Calculated properties

Crystal & Space group & Theory & Remark & Computed E$_{gap}$ [eV] & experimental value \\
\hline
AsO$_5$Sb & P2$_1$2$_1$2$_1$, orthorhombic & an optimally tuned hybrid with spin-orbit coupling & - & 5.1 & - \\
AsSeY$_2$ & P4/mmm, tetragonal & r2SCAN meta-GGA & - & 0.0 & - \\
wurtzite gallium phosphide & - & HSE06 hybrid DFT & - & 2.2 & GaP (P63mc): band gap = 2.19 eV (nanostructure, film, 10 K, photoluminescence excitation) \\
CaS$_8$Zr$_4$ & R-3m, rhombohedral & HSE06 hybrid DFT & - & 0.0 & - \\
Ta3AlC2 & P63/mmc & HSE06 hybrid DFT & - & 0.0 & - \\
ordered AlSb$_{0.25}$As$_{0.75}$ & P-43m, cubic & HSEsol & - & 1.3 & - \\
HSbZr & P-6m2, hexagonal & HSE06 with spin-orbit coupling & - & 0.0 & - \\
Cu2InBSe4 & I-4 & r2SCANh & - & 1.7 & - \\
BaPbBi4Nb4O18 & Amm2 & HSE06 hybrid DFT & - & 3.6 & - \\
AgCuGeHgS$_4$ & I-4, tetragonal & HSE06 hybrid DFT & - & 1.3 & - \\
Ca4N2HBr & R-3m & HSE06 hybrid DFT & - & 3.2 & - \\
ν-dysprosium borate & P-1, triclinic & HSE06 hybrid DFT & 4f levels left out & 7.3 & - \\